CaPtGe (Pnma): theory against experiment

Volume
- lab: 19.59 Å³/atom (diffraction)
- calculated, DFT-PBE: 20.07 Å³/atom
- calculated, DFT-r2SCAN: 19.61 Å³/atom
- calculated, DFT-PBEsol: 19.21 Å³/atom